{"formula": "BiSbSeTe2", "sg": "Cm", "xc": "PBE+D3(BJ)", "lattice constant a [Å]": 20.01, "lattice constant b [Å]": 4.243, "lattice constant c [Å]": 7.323, "density [g/cm³]": 7.155, "mean distance to the nearest neighbour [Å]": 2.972, "β of the conventional cell [°]": 96.86}
{"formula": "GaAl2P3", "sg": "Cmcm", "xc": "GGA-PBE", "volume [Å³/atom]": 20.2}
{"formula": "L11 CoPt", "case": "-3% [0001] uniaxial strain", "xc": "MEAM (force field)", "volume [Å³/atom]": 13.5, "experiment": "unstrained CoPt (P4/mmm): volume 13.34 Å³/atom (diffraction)"}
{"formula": "PbCdH4", "sg": "P4/mmm", "xc": "GGA-PBEsol", "density of states within about 0.2 eV of the Fermi level [states/eV per atom]": 0.136}
{"formula": "Zr2Fe3Ge", "sg": "P63/mmc", "case": "-1.2% biaxial strain in the (0001) plane", "xc": "CHGNet 0.3.0 (machine-learned potential)", "energy relative to the unstrained cell [meV/atom]": 2.087, "mean in-plane stress, positive in tension [GPa]": -1.870}
{"formula": "AlNbO4", "sg": "Pnc2", "case": "-2.25% biaxial strain in the (100) plane", "xc": "AM05", "volume [Å³/atom]": 9.8}
{"formula": "CoIr2Si6", "sg": "P-3m1", "xc": "RPBE", "density of states within about 0.2 eV of the Fermi level [states/eV per atom]": 0.319}
{"formula": "TlIn2", "sg": "P6/mmm", "case": "on the lattice of TlBi2", "xc": "r²SCAN", "remark": "doubtful", "density of states within about 0.2 eV of the Fermi level [states/eV per atom]": 0.523, "mean Fermi velocity [10⁵ m/s]": 8.813}
{"formula": "SiSSe", "sg": "P3m1", "case": "under +1.5% shear between [1-100] and [0001]", "xc": "PBE+D3(BJ)", "mean distance to the nearest neighbour [Å]": 2.371, "shortest distance from Se to its first shell of neighbours [Å]": 2.428, "longest distance from Se to its first shell of neighbours [Å]": 2.431}
{"formula": "TiAl", "sg": "P-6m2", "case": "+1.6% biaxial strain in the (11-20) plane, other dimensions held", "xc": "GGA-PBEsol", "remark": "without LO-TO splitting", "top optical phonon [cm-1]": 320}
{"formula": "Fe5Co4Pt", "sg": "P4/mmm", "xc": "GGA-PBEsol", "density of states within about 0.2 eV of the Fermi level [states/eV per atom]": 0.713, "spin polarisation near the Fermi level [%]": -54.60, "largest spin moment on one atom [μB]": 2.887}
{"formula": "3R-MoSSe", "sg": "R3m", "xc": "PBE0@PBE", "calculated band gap [eV]": 1.77, "experiment": "MoSSe (P3m1): optical gap 1.68 eV (film, 1 layer, photoluminescence)"}
{"formula": "tetragonal lanthanum niobate", "case": "external pressure of 9 GPa", "xc": "GGA-PBE", "lowest optical phonon at the zone centre (negative if imaginary) [cm⁻¹]": 78.75}
{"formula": "AgInPCl", "sg": "P3m1", "case": "(10-10) in-plane biaxial strain of +4.5%, no out-of-plane cell relaxation", "xc": "PET-OMAD-S+D3(BJ) (machine-learned potential)", "energy relative to the unstrained cell [meV/atom]": 33.90, "mean in-plane stress, positive in tension [GPa]": 4.371}
{"formula": "rhodium (Rh)", "sg": "Fm-3m", "xc": "LDA", "elastic constant C44 [GPa]": 230.0, "Poisson's ratio (Hill average)": 0.257, "longitudinal speed of sound in a polycrystal [km/s]": 6.670, "transverse speed of sound in a polycrystal [km/s]": 3.814, "elastic Debye temperature [K]": 532.9, "experiment": "C44 184 GPa (single crystal), Poisson's ratio 0.26 (fcc), longitudinal speed of sound 6 km/s (polycrystal), transverse speed of sound 3470 m/s, Debye temperature 480 K (compiled low-temperature limit)"}
{"formula": "TiMoN2", "sg": "P-3m1", "case": "at 7.5 GPa", "xc": "SevenNet-l3i5 (machine-learned potential)", "volume [Å³/atom]": 9.8}